When Ti₃C₂Cr (No. 194) is calculated with WC, the magnetization M is 0.3 μ_B/atom. We ran SevenNet-0 (machine-learned potential) on GeSi5 (Pmma) (at 4.5 GPa) (remark: without LO-TO splitting) and found that its top zone-centre optical mode is 419 cm⁻¹. When Ni₂PtPd (No. 123) is calculated with MACE-MPA-0 (machine-learned potential), the E_f is 0.0 eV per atom. When GaAlS₃ (No. 155) is calculated with WC, the average volume per atom is 18 A^3/atom. We ran SevenNet-l3i5+D3(BJ) (machine-learned potential) on Y₃AlO₆ (No. 146) and found that its average volume per atom is 13 A^3/atom. When B₂NP (No. 160) (biaxially strained by +2% in the (0001) plane, cell otherwise fixed) is calculated with HSE03, the calculated minimum direct band gap is 2.065 eV. When Sc2Ni2Sn (P4/mbm) (+0.75% uniaxial strain along [001]) is calculated with PET-OMAD-S (machine-learned potential), the E_strained − E_unstrained is 0.214 meV atom⁻¹ and the uniaxial normal stress (compression negative) is 0.544 GPa. We ran PET-OMAD-S (machine-learned potential) on InGa₂AlSb₄ (No. 6) and found that its average volume per atom is 30 A^3/atom. We ran PBEsol on a two-dimensional crystal of Sn₃PbO₄ and found that its unit-cell edge length a is 5.406 Å, its avg. NN distance rNN is 2.221 Å, its out-of-plane distance between the outermost atoms is 2.441 Å, its minimum first-shell coordination distance d_min of Pb is 2.327 Å and its maximum first-shell Pb–neighbour separation r_max is 2.327 Å. We ran PBE on a two-dimensional crystal of ordered MgCl₀.₅Br₁.₅ and found that its unit-cell edge length a is 3.828 Å, its b is 13.22 Å, its avg. NN distance rNN is 2.627 Å and its out-of-plane distance between the outermost atoms is 3.192 Å. We ran PBE on Sc₅PtSb₃ (No. 193) (biaxially strained by -1.5% in the (0001) plane) and found that its strain perpendicular to the (0001) plane is 2.889 %. When BaCoCu9Si4 (C2/m) is calculated with PBE, the average volume per atom is 15 A^3/atom. We ran vdW-DF-C09 on 1T-TiSe₂ and found that its average volume per atom is 21 A^3/atom. Experimentally, it has a volume of 21.80 Å³/atom (diffraction). We ran PBEsol on LaScO₃ (No. 12) (biaxially strained by -1.5% in the (100) plane, cell otherwise fixed) and found that its hole effective mass (harmonic mean over directions) is 1.578 m_0, its E_strained − E_unstrained is 6.837 meV atom⁻¹ and its direction-averaged in-plane stress σip (positive for tension) is -4.587 GPa. We ran PBE on YAlO₃ (No. 167) and found that its mass per unit volume is 5.251 g/cm^3, its avg. NN distance rNN is 1.976 Å, its unit-cell edge length a is 5.306 Å, its lattice constant c is 12.75 Å and its average distance from the Y site to its 6 nearest neighbors is 2.448 Å. Measurements on YAlO3 (orthorhombic perovskite, Pnma) find a density of 5.35 g/cm³. When ordered Fe₃Ga₀.₅In₀.₅ (No. 123) (at 10 gigapascals) is calculated with PBEsol, the DOS near EF (about ±0.2 eV) is 0.503 states/eV per atom, the spin polarization near the Fermi level is -11.60 % and the maximum spin magnetic moment on a single atom is 2.318 Bohr magnetons. When LiGaCl₄ (No. 12) (-3% axial strain in the [010] direction) is calculated with PBE+D3(BJ), the calculated minimum direct band gap is 3.256 eV. We ran r2SCAN on Fe₃SO₆ (No. 146) (at 15 gigapascals) and found that its average volume per atom is 10 A^3/atom. When perovskite CsCdF₃ (biaxially strained by -0.8% in the (001) plane) is calculated with PBE, the electron effective mass is 0.41 m_0. We ran PBEsol on CdHgZnSe₃ (No. 44) and found that its compression modulus is 56 GPa. We ran PBE on ordered Cd₀.₂Zn₀.₈Te (No. 119) (biaxially strained by +1.5% in the (001) plane, cell otherwise fixed) and found that its avg. NN distance rNN is 2.727 Å, its minimum first-shell coordination distance d_min of Te is 2.709 Å and its maximum first-shell Te–neighbour separation r_max is 2.862 Å. When Nb2O5 (Cmcm) is calculated with PBE+D3(BJ), the average volume per atom is 14 A^3/atom. When Nb2O5 (C2/c) is measured, the volume is 11.91 Å³/atom (diffraction). When ordered Hf₀.₅Ti₀.₅O₂ (No. 65) is calculated with HSE06, the calculated minimum direct band gap is 3.900 eV. When ordered In₀.₅Al₀.₅Sb (No. 115) (-1% axial strain in the [100] direction) is calculated with PBEsol, the average volume per atom is 32 A^3/atom.